NbAs<sub>2</sub> in #12; LDA; mean atomic volume: 17 Å³/atom; vs experiment: volume = 18.01 Å³/atom (295 K, diffraction)
ScB5P6 in Amm2; vdW-DF-cx (remark: doubtful: it includes the strain energy of another functional's geometry); E<sub>f</sub>: 0.2 eV/atom
HfNb<sub>3</sub>N<sub>4</sub> in #166, at 6 GPa; PBEsol; theoretical VBM–CBM gap: 0.0 eV
In3AlP4 in Cm; HSE06@PBE; theoretical VBM–CBM gap: 1.8 eV; vs experiment: In3AlP4 (alloy, P63mc): band gap = 2.05 eV (nanostructure, 300 K, cathodoluminescence)
Li<sub>2</sub>PdIn in #216, +1.5% uniaxial strain along [111]; PBEsol; a: 6.321 Å; density ρ: 6.185 g cm⁻³; avg. NN distance r<sub>NN</sub>: 2.723 Å; minimum distance from Pd to its nearest neighbors: 2.721 Å; longest Pd–neighbour distance in the first coordination sphere: 2.785 Å; strain averaged over the two transverse directions: -0.374 %
BaClBr in #129; TPSS; theoretical VBM–CBM gap: 4.6 eV
InTe in #225; PET-OMat-S (machine-learned potential) (remark: without LO-TO splitting); highest phonon wavenumber at q = 0 (without LO–TO splitting): 67 cm⁻¹
Be3MgS2Se2 in R3m; PBE (remark: doubtful: it includes the strain energy of another functional's geometry); E<sub>f</sub>: -0.9 eV/atom
NiPS<sub>3</sub> in #12, +0.75% biaxial strain in the (001) plane; rVV10; longest Ni–neighbour distance in the first coordination sphere: 2.476 Å; strain component in the direction normal to (001): -0.350 %
ordered ZnS<sub>0.25</sub>Se<sub>0.75</sub> in #6; MACE-MPA-0+D3(BJ) (machine-learned potential); total energy with respect to the Cm configuration with 42% unlike-atom pairs: 2.273 meV/atom
MnB<sub>2</sub> in #191, +4.5% shear strain between [11-20] and [0001]; PBE (remark: not the ground state); magnetic moment per atom: 0.6 Bohr magnetons per atom; vs experiment: unstrained MnB2 (AlB2 type, P6/mmm): saturation moment per atom = 0.0633 μB
ScInGaN<sub>3</sub> in #8; PBEsol; a: 12.23 Å; b-axis lattice constant: 3.392 Å; lattice parameter c: 8.072 Å; density ρ: 5.536 g cm⁻³; avg. NN distance r<sub>NN</sub>: 2.026 Å; lattice angle β of the conventional cell: 103.5 deg
VGe<sub>2</sub>Sb in #156; LDA (remark: doubtful: it includes the strain energy of another functional's geometry); E<sub>f</sub>: 0.3 eV/atom
MoReTe4 in Cm, -1% uniaxial strain along [010]; PBE+D3(BJ); mean atomic volume: 24 Å³/atom
ordered Sn<sub>0.5</sub>Ge<sub>0.5</sub>Te in #8; MACE-MPA-0 (machine-learned potential); mean atomic volume: 31 Å³/atom
Chevrel-phase Mo<sub>6</sub>PbS<sub>8</sub>, +2.4% biaxial strain in the (0001) plane, other dimensions held; GFN1-xTB (tight binding); electronic DOS in a window of about ±0.4 eV centered on the Fermi energy: 0.641 states/eV per atom; E(ε) − E(0): 11.47 meV/atom; mean biaxial stress (tension positive): 3.484 GPa